First-principles data

formula, symmetry, system, observed, functional, average volume per atom [A^3/atom]
Mg2ScWS5O, #1, -, -, PBEsol, 18.0
Al2SiSe, #122, -, -, r²SCAN+D3(BJ), 23.1
ordered Sn0.125Ge0.25Si0.625, #25, -, -, GFN1-xTB (tight binding), 23.7
NaCd2AlS4, #121, -, -, PBEsol, 23.6
LaSc2Ga3, #123, -, -, PET-OMat-S (machine-learned potential), 21.4
chalcopyrite silver aluminum telluride, -, -, volume 29.31 Å³/atom (diffraction), PET-OMAD-S (machine-learned potential), 30.0
NiVP2, P63/mmc, -, -, HSE06, 12.5
Ti3WAl4, #5, -, -, PBEsol, 15.5
YTiSb, P4/nmm, -, -, PBEsol, 22.5
WMnCoGa, I4/mmm, -, -, AM05, 12.3
ScZrRuFe, F-43m, -2.25% biaxial strain in the (001) plane, -, PBEsol, 15.2
RuCo2Ni2, #166, (0001) plane strained biaxially by +0.8%, -, r2SCAN, 11.5
rutile vanadium dioxide, -, uniaxial strain ε = +1% along [110], unstrained VO2 (P42/mnm): volume 9.77 Å³/atom (diffraction), HSE06, 9.8
pyrite-type platinum diantimonide, #205, (001) plane strained biaxially by -1.5%, unstrained PtSb2 (Pa-3): volume 22.28 Å³/atom (diffraction), mBEEF, 21.7
Ti2Ni, #139, -, Ti2Ni (Fd-3m): volume 14.94 Å³/atom (diffraction), PBEsol, 14.1
TaRhCo, #194, (0001) plane strained biaxially by +1.5%, -, PBEsol, 13.8